Task: estimate the BEEF-vdW result for In3CuLa [Fmm2].
Answer: volume per atom 25.1 Å^3/atom

Q: What does MACE-MPA-0 (machine-learned potential) give for wurtzite mercuric sulfide [P63mc]?
A: The volume per atom is 27.2 Å^3/atom.
In experiments on HgS (F-43m), the volume is 25.05 Å³/atom (diffraction).